TASK gives Mg3CdSSeTe2 (Cm) (at 4 GPa) a theoretical bandgap energy of 3.3 eV.
HSE06 predicts that TaCo₂In (Fm3̄m) (in the TaRu₂In lattice) has a theoretical bandgap energy of 0.0 eV.
HISS gives Ag₂CuSbTe₄ (I4̄2m) (remark: doubtful) a theoretical bandgap energy of 0.3 eV.
DD-RSH-CAM gives ZnSnP₂ (P4̄m2) (at a pressure of 4 GPa) a theoretical bandgap energy of 1.4 eV. Measurements on ZnSnP2 (chalcopyrite, I-42d) at ambient pressure find a band gap of 1.45 eV.
r2SCAN predicts that Al₅C₃N (P6₃mc) has a theoretical bandgap energy of 1.2 eV. Experiment gives Al5C3N (alloy, P63/mmc) a band gap of 2.2 eV.
DD-r2SCANH predicts that YTaO4 (I-4m2) has a theoretical bandgap energy of 5.1 eV. Measurements on YTaO4 (phase not stated) find an optical gap of 5.0 eV (luminescence excitation spectrum).
HSE06 gives SrCaMgAs2 (Cmc21) a theoretical bandgap energy of 1.6 eV.
HISS gives ScSbCo₂O₆ (R3) (remark: not the ground state) a theoretical bandgap energy of 5.2 eV.
GW (G0W0@PBEsol) predicts that Sr₂ZrO₄ (Pbam) has a theoretical bandgap energy of 5.1 eV.
DD-PBE0 predicts that Zn₄Se₃Te (Cm) has a theoretical bandgap energy of 1.8 eV.
optPBE-vdW predicts that Cd₃Mg₄S₆Se (R3m) has a theoretical bandgap energy of 1.9 eV.
r2SCAN predicts that SnSiGe₂ (P4̄m2) has a theoretical bandgap energy of 0.3 eV.
SCAN0 gives BeCd₂Hg₂Se₅ (I4̄m2) a theoretical bandgap energy of 1.6 eV.
PBEsol predicts that ScZn3 (Fm-3m) has a theoretical bandgap energy of 0.0 eV.
r2SCAN-L gives TiIrCu (I4mm) a theoretical bandgap energy of 0.0 eV.
r2SCANh gives LaLu₃O₆ (Pmn2₁) (+1% (100) biaxial strain) a theoretical bandgap energy of 3.7 eV.
HSE12s gives Cs2TeO4 (I-42m) (on the lattice of Rb2TeO4) a theoretical bandgap energy of 5.3 eV.
AM05 gives YHOSe (P2₁/m) a theoretical bandgap energy of 2.1 eV.
HSE06 predicts that Al₂SSe₂ (I4₁md) has a theoretical bandgap energy of 3.6 eV.
HSE06 gives In3GaNAs3 (Amm2) a theoretical bandgap energy of 0.0 eV.
AK13 predicts that Tl₂HSI (P4mm) has a theoretical bandgap energy of 3.1 eV.
r2SCAN gives TlSiP (R3m) (in the AlSiP lattice) (remark: doubtful: a control may not isolate what it is meant to, or may not be quite as described) a theoretical bandgap energy of 0.3 eV.
r2SCAN gives Mg₃V₂O₈ (Cmce) (+1% (001) biaxial strain) a theoretical bandgap energy of 3.7 eV. As measured, unstrained Mg3V2O8 (Cmce) has an optical gap of 3.85 eV (fundamental absorption boundary, optical absorption).
AM05 predicts that Ir (I4/mmm) has a theoretical bandgap energy of 0.0 eV. When Ir (fcc, Fm-3m) is measured, the band gap is 0 eV (a metal, no gap).